When CoReTaGe [F-43m, #216] is calculated with r²SCAN, the average volume per atom is 14.3 Å³ per atom.

When Ti2BeO3 [Amm2, #38] (no spin) is calculated with r2SCAN+U, the average volume per atom is 9.4 Å³ per atom.

When HgCuCaF7 [R-3, #148] is calculated with r²SCAN, the average volume per atom is 15.0 Å³ per atom.

When Fe3K5Cl12 [Fmm2, #42] is calculated with r2SCAN+U+rVV10, the average volume per atom is 27.3 Å³ per atom.

When ScTiFe2Co2 [Imm2] is calculated with GGA-PBE, the average volume per atom is 13.3 Å³ per atom.

When Li2SiS3 [Cmc2_1, #36] is calculated with r2SCAN+rVV10, the average volume per atom is 19.3 Å³ per atom.

We ran r2SCAN+rVV10 on SiAsH [I-4, #82] and found that its average volume per atom is 17.8 Å³ per atom.

We ran r²SCAN on Nb2NiOs5 [P4/mmm] and found that its average volume per atom is 14.5 Å³ per atom.

We ran r2SCAN+U on Fe2Ba2O5 [C2/m, #12] and found that its average volume per atom is 15.3 Å³ per atom.

We ran r²SCAN on IrS2 [Pnma, #62] and found that its average volume per atom is 16.8 Å³ per atom. In experiments on IrS2 (Pnma), the volume is 16.54 Å³/atom (diffraction).

We ran r2SCAN+rVV10 on IrBi3I2 [C2/m, #12] and found that its average volume per atom is 32.4 Å³ per atom.

When FeBe3 [P63/mmc] is calculated with GGA-PBE, the average volume per atom is 8.4 Å³ per atom.

When ordered Cs0.5Na0.5F [Cmcm, #63] is calculated with r²SCAN, the average volume per atom is 20.6 Å³ per atom.

We ran r2SCAN+rVV10 on MgSb2O4 [P4_2/mbc, #135] and found that its average volume per atom is 15.1 Å³ per atom.

We ran GGA-PBE on AlK3Sb2 [Ibam, #72] and found that its average volume per atom is 38.8 Å³ per atom.

We ran r²SCAN on KCdScTe3 [Cmcm] and found that its average volume per atom is 33.0 Å³ per atom.

When CoSrF6 [R-3, #148] is calculated with r²SCAN, the average volume per atom is 13.7 Å³ per atom.

We ran r²SCAN on Ga6Ni5 [P4/mmm, #123] and found that its average volume per atom is 12.7 Å³ per atom.

When LiNiMnO4 [Imma] is calculated with r2SCAN+U, the average volume per atom is 9.5 Å³ per atom.

When Tc2BaSb2 [I4/mmm, #139] is calculated with r2SCAN+rVV10, the average volume per atom is 25.4 Å³ per atom.

We ran r²SCAN on Gd4Ag15In5 [Cm] and found that its average volume per atom is 20.5 Å³ per atom.

When Os2SiB [Pnma, #62] is calculated with r²SCAN, the average volume per atom is 11.6 Å³ per atom.

We ran r²SCAN on PdPO4 [C2/c] and found that its average volume per atom is 11.4 Å³ per atom.

We ran r2SCAN+rVV10 on Rb2(OH)2·H2O [Cm, #8] and found that its average volume per atom is 12.7 Å³ per atom.

We ran r2SCAN+rVV10 on CrInBr3 [C2/c, #15] and found that its average volume per atom is 29.0 Å³ per atom.

When Sr2GeP4 [I-42d] is calculated with r²SCAN, the average volume per atom is 24.8 Å³ per atom.

We ran r²SCAN on IrNi5Co [Cm, #8] and found that its average volume per atom is 11.2 Å³ per atom.

We ran r2SCAN+U on CoMnFeF6 [Cm] and found that its average volume per atom is 12.5 Å³ per atom.

When CoCs4O2F3 [P4/nmm, #129] is calculated with r²SCAN, the average volume per atom is 22.6 Å³ per atom.

We ran r2SCAN+U on AlMoB2O6 [R-3, #148] and found that its average volume per atom is 9.0 Å³ per atom.

When AuGdGe [P-6m2, #187] is calculated with r²SCAN, the average volume per atom is 21.4 Å³ per atom.

When TlYb3H [Pm-3m, #221] is calculated with r²SCAN, the average volume per atom is 22.7 Å³ per atom.